DFT results

When full-Heusler MnNi2Ge (at 10 GPa) is calculated with LDA, the magnetic moment per atom is 0.9 μB/atom. We ran PBE on rhombohedral PbFe2HfO6 (R32, rhombohedral) (remark: not the ground state) and found that its magnetic moment per atom is 0.7 μB/atom. When FeCoPd (P3m1) (-1% uniaxial strain along [0001]) is calculated with AM05, the magnetic moment per atom is 1.6 μB/atom. When tetragonal Re2MnO6 (P42/mnm, tetragonal) is calculated with r²SCAN, the magnetic moment per atom is 0.3 μB/atom. We ran LDA (VWN) on Fe3Ni2 (Fmmm) (+1% biaxial strain in the (001) plane) and found that its magnetic moment per atom is 1.6 μB/atom. When unstrained Fe0.6Ni0.4 (alloy, Fm-3m) is measured, the saturation moment per atom is 1.82 μB. When RhCo (P-6m2) is calculated with PBEsol, the magnetic moment per atom is 1.2 μB/atom. We ran r²SCAN on trigonal CoIr2 (P-3m1, trigonal) (ε_biax = +1% in the (0001) plane) and found that its magnetic moment per atom is 0.6 μB/atom. When tetragonal Ni (I4/mmm, tetragonal) is calculated with PBE, the magnetic moment per atom is 0.6 μB/atom. Measurements on Ni (fcc, Fm-3m) find a saturation moment per atom of 0.6 μB. We ran PBEsol on tetragonal Nd2BiO2 (I4/mmm, tetragonal) (ε_biax = +2% in the (001) plane) and found that its magnetic moment per atom is 1.2 μB/atom. When trigonal Pt2NiCu3 (P-3m1, trigonal) (ε_biax = -2% in the (0001) plane) is calculated with PBEsol, the magnetic moment per atom is 0.1 μB/atom. When CuZnO2 (P-6m2) is calculated with r²SCAN (remark: doubtful), the magnetic moment per atom is 0.3 μB/atom. When rhombohedral AgCrSe2 (R3m, rhombohedral) (ε_biax = +1.5% in the (11-20) plane) is calculated with PBE, the magnetic moment per atom is 0.8 μB/atom. In experiments on unstrained AgCrSe2 (hexagonal delafossite-type, polar R3m), the saturation moment per atom is 0.7 μB (single crystal, in a saturating field, pulsed-field magnetization).